First-principles data

At the LDA level, Sn₃Ge₇ (No. 119) shows a density of states within about 0.2 eV of the Fermi level of 0.106 states/eV per atom.
According to r2SCAN, InPdLa (No. 187) has a density of 7.851 g/cm³, a mean distance to the nearest neighbour of 2.947 Å, a lattice constant a of 4.742 Å, a lattice constant c of 3.912 Å and a mean distance from the In site to its 3 nearest neighbours of 2.738 Å.
According to r2SCAN, Mo₈Ti (No. 139) has a bulk modulus of 251 GPa.
At the PBEsol level, Pd₅Co (No. 155) ((0001) biaxial strain, ε = -2%) shows a lattice constant a of 4.599 Å, a lattice constant c of 13.57 Å, a density of 11.85 g/cm³, a mean distance to the nearest neighbour of 2.650 Å, a shortest distance from Co to its first shell of neighbours of 2.655 Å and a longest distance from Co to its first shell of neighbours of 2.729 Å.
According to r2SCAN, Mg6SSeTe4 (P3m1) (+1.12% shear strain between [0001] and [11-20]) has a mean electron mass of 0.28 m_e.
At the HSE06 level, Mg2GeO4 (Imma) shows a volume of 10.2 Å³/atom. Measurements on Mg2GeO4 (Fd-3m) find a volume of 10.01 Å³/atom (diffraction).
According to SevenNet-l3i5 (machine-learned potential), Sr2BiSbO6 (C2/m) has a shear modulus (Hill average) of 41.76 GPa, a Young's modulus (Hill average) of 112.6 GPa, a Poisson's ratio (Hill average) of 0.348, a longitudinal speed of sound in a polycrystal of 5.232 km/s, a transverse speed of sound in a polycrystal of 2.527 km/s and an elastic Debye temperature of 340.7 K.
At the HSE06 level, Mo₂WTe₆ (No. 187) shows a calculated smallest direct gap of 1.344 eV.
At the SG4 level, TaAg₂LiSe₄ (No. 82) (uniaxial strain ∥ [100]: -4.5%, transverse dimensions constant) (remark: doubtful) shows a hole mass (harmonic mean over directions) of 1.504 m_e.
According to r2SCAN, CrS (No. 194) ((0001) biaxial strain, ε = +1.2%) has a calculated band gap of 0.00 eV.
According to DSH, CrNaSe₂ (No. 164) (external pressure of 1.5 GPa) has a largest spin moment on one atom of 3.166 μB. Experimentally, CrNaSe2 (R-3m) at ambient pressure has an ordered moment of 2.36 μB (for Cr, powder neutron diffraction).
According to PBEsol, Zn₂Cd₃Se₂Te₃ (No. 160) (under +6.75% shear between [11̄00] and [0001]) (remark: doubtful: the gap is so narrow that the bands may be inverted) has a mean electron mass of 0.06 m_e.